Computed values

Q: What does SCAN give for LaB4 in P4/mbm?
A: The a is 7.297 Å and the c-axis lattice parameter is 4.179 Å.
In experiments on LaB4 (P4/mbm), a = 7.324, c = 4.181 Å.

Q: What does DFT (r2SCAN) give for V₂AlC MAX phase in P6₃/mmc?
A: The C33 is 347 GPa, the C44 is 158 GPa and the C66 is 133 GPa.

Q: What does revTPSS give for spinel Ni₃S₄?
A: The m_spin(Ni) is 0.00 Bohr magnetons.

Task: estimate the HSEsol result for scheelite-type PbWO4 in I41/a.
Answer: bulk modulus 78 GPa
Measurements on it find a bulk modulus of 67 GPa.

Task: estimate the hybrid DFT (HSE06) result for half-Heusler TiPtSn in F-43m.
Answer: theoretical direct band gap 2.20 eV

Task: estimate the rev-vdW-DF2 result for rock-salt RbBr in Fm3̄m.
Answer: aggregate shear modulus 7.22 GPa, polycrystalline Young's modulus E 18.6 GPa, polycrystalline Poisson's ratio ν 0.286, C11 37.3 GPa, C12 3.1 GPa and C13 3.1 GPa
Measurements on it find a shear modulus of 6.46 GPa, a Young's modulus of 16.71 GPa (NaCl structure, polycrystal, 298 K, Voigt-Reuss-Hill average of single-crystal constants, from single-crystal elastic constants), a Poisson's ratio of 0.298 (rock salt, single crystal, 295 K, Hill average of single-crystal constants, ultrasonic pulse), a C11 of 38.6 GPa (at 4.2 K, on a single crystal) and a C12 of 4.95 GPa (NaCl structure, single crystal, 298 K, adiabatic, ultrasonic).

Task: estimate the B3LYP result for cubic spinel ZnGa₂O₄ (remark: of the electrons alone, at long wavelengths).
Answer: optical index n 1.92 and optical anisotropy Δn 0.000
In experiments on it, the refractive index is 1.948 (spinel, single crystal, at 600 nm, ellipsometry).

Task: estimate the HSEsol result for face-centered cubic Pb.
Answer: T_Debye 120 K
As measured, it has a Debye temperature of 86 K (fcc).

Task: estimate the r²SCAN+rVV10 result for Ba2TbNbO6 in I4/m.
Answer: a 5.953 Å and c-axis lattice parameter 8.497 Å
In experiments on it, a = 5.984, c = 8.482 Å (diffraction).

Q: What does r²SCANh give for wurtzite ZnS in P6₃mc (remark: of the electrons alone, at long wavelengths)?
A: The optical index n is 2.27 and the optical anisotropy Δn is 0.0218.
In experiments on ZnS (phase not stated), the refractive index is 2.37 (single value). In experiments on ZnS (wurtzite, P63mc), the size of the birefringence is 0.02.

Q: What does vdW-DF3-opt2 give for NaI in Fm3̄m?
A: The longitudinal velocity of sound is 2.87 km/s, the transverse sound velocity is 1.64 km/s and the T_Debye is 167 K.
Experiment gives it a longitudinal speed of sound of 2.731 km/s (NaCl structure, polycrystal, derived from elastic constants and density, VRH average), a transverse speed of sound of 1.518 km/s (NaCl structure, polycrystal, derived from elastic constants and density, VRH average) and a Debye temperature of 164 K (cubic, single crystal).

Task: estimate the HSE06+D3 result for zinc-blende BP in F-43m.
Answer: a 4.485 Å
In the lab, it shows a = 4.537 Å (zinc blende).

Q: What does DFT (r2SCAN) give for Na₂B₈O₁₃ in P2₁/c?
A: The E_form is -2.57 eV per atom.
As measured, Na2B8O13 (P21/c) has a formation enthalpy of -1413.2 kcal/mol (298 K).

Task: estimate the r²SCAN0 result for cubic UO₂ (remark: in its own antiferromagnetic order).
Answer: total magnetic moment per atom 0.00 Bohr magnetons per atom

Q: What does BLYP give for rock-salt NaCl in Fm3̄m?
A: The total (electronic + ionic) dielectric constant is 7.2.
Measurements on it find a static permittivity of 5.9.

Q: What does DFT (r2SCAN) give for ceria (CeO₂)?
A: The bulk modulus is 192 GPa.
Experiment gives CeO2 (Fm-3m) a bulk modulus of 202 GPa (cubic fluorite, high-pressure powder XRD).

Q: What does RPBE give for rock-salt HfN in Fm-3m?
A: The bulk modulus is 251 GPa.
When HfN (Fm-3m) is measured, the bulk modulus is 306 GPa (rock salt, from single-crystal elastic constants).

Task: estimate the hybrid DFT (HSE06) result for CsBa₂SnS₄Cl in P2₁/c.
Answer: theoretical band-gap energy 3.79 eV
Measurements on CsBa2SnS4Cl (α, monoclinic) find a band gap of 2.6 eV.

Q: What does r²SCAN+rVV10 give for wolframite-type InTaO₄?
A: The cohesive energy per atom is 6.41 eV per atom.

Q: What does DFT (r2SCAN) give for diamond-cubic Ge in Fd-3m (on the r2SCAN+rVV10 structure) (remark: of the electrons alone, at long wavelengths)?
A: The optical index n is 4.12 and the optical anisotropy Δn is 0.000.
Experiment gives it a refractive index of 4 (rounded).

Q: What does optB88-vdW give for Rb2TeI6 in Fm-3m?
A: The theoretical band-gap energy is 1.03 eV.
As measured, Rb2TeI6 (P4/mnc) has an optical gap of 1.46 eV (300 K, diffuse reflectance).

Q: What does r²SCAN+D3 give for perovskite GdMnO₃?
A: The E_form is -3.02 eV per atom.

Q: What does vdW-DF2 give for L12 LiAl₃?
A: The cell volume per atom is 16.8 Å^3/atom.

Q: What does PBE0 give for BaMnF₄ in Cmc2₁?
A: The a is 4.227 Å, the b-axis length is 15.295 Å and the c-axis lattice parameter is 6.006 Å.
As measured, it has a = 4.22, b = 15.1, c = 6 Å (255 K, diffraction, on the paper's own axes).

Q: What does HSEsol give for zinc-blende ZnSe in F4̄3m?
A: The theoretical direct band gap is 2.35 eV.
In the lab, it shows a band gap of 2.7 eV (bulk).

Q: What does G0W0@r²SCAN give for Ba₆Al₄(B₆O₁₃)(B₆O₁₄)(BO₃)₂ in P1̄ (on the r2SCAN structure)?
A: The theoretical direct band gap is 7.58 eV.

Task: estimate the DFT (r2SCAN) result for C14 ScFe₂.
Answer: E_form -0.15 eV per atom

Task: estimate the optB88-vdW result for Fe7C3 in Pnma.
Answer: aggregate shear modulus 92.0 GPa, polycrystalline Young's modulus E 245 GPa, polycrystalline Poisson's ratio ν 0.332, C11 354 GPa, C12 170 GPa and C13 170 GPa

Q: What does revPBE give for thenardite-type Ag₂SO₄?
A: The theoretical direct band gap is 1.66 eV.

Task: estimate the DFT-PBE result for GdAl₂ in Fd3̄m.
Answer: C33 162 GPa, C44 58.0 GPa and C66 58.0 GPa
Experiment gives GdAl2 (Fd-3m) a C44 of 64.61 GPa (4 K, measured elastic constants).

Q: What does DFT (r2SCAN) give for cubic Rb₂TeBr₆?
A: The a is 10.880 Å.
As measured, Rb2TeBr6 (Fm-3m) has a = 10.713 Å (X-ray diffraction).

Q: What does PBE0 give for Lu₅Ge₃ in P6₃/mcm?
A: The E_form is -0.86 eV per atom.
Experiment gives it a formation enthalpy of -745 kJ/mol (give or take 0.023, at 298 K).